With PET-OMat-S (machine-learned potential), we obtain for Sc4Ru2LiCu (P4/mmm) (1 + 1 superlattice) a shear modulus (Hill average) of 38.93 GPa, a Young's modulus (Hill average) of 103.2 GPa, a Poisson's ratio (Hill average) of 0.325, a longitudinal speed of sound in a polycrystal of 5.238 km/s, a transverse speed of sound in a polycrystal of 2.667 km/s and an elastic Debye temperature of 345.0 K.

With DFT (PBEsol), we obtain for Hf6Ge2N (P-31m, #162) a density of states within about 0.4 eV of the Fermi level of 0.725 states/eV per atom and a highest zone-centre vibration of the computed cell of 408.1 cm⁻¹.

With AM05, we obtain for Sn3Ge3S2Se2Te2 (Pmn2_1, #31) (2/2 superlattice) a calculated band gap of 0.00 eV.

Calculations on BaMg2Sb2 (I4/mmm, #139) with r2SCAN meta-GGA yield a formation energy of -0.92 eV per atom.

Calculations on Cr3Ge (P63/mmc) with PET-OMat-S (machine-learned potential) yield a formation energy of 0.04 eV per atom.

Calculations on C15 ZrV2 with r2SCAN meta-GGA yield a volume of 16.4 Å³ per atom. Experimentally, ZrV2 (Fd-3m) has a volume of 17.01 Å³/atom (diffraction).

With DFT (PBEsol), we obtain for Ta3Al (Cmcm, #63) a calculated band gap of 0.00 eV. When Ta3Al (phase not stated) is measured, the band gap is 0 eV (metallic, no gap).

Calculations on CsPbP (R3m, #160) with PET-OMAD-S (machine-learned potential) yield a volume of 34.3 Å³ per atom.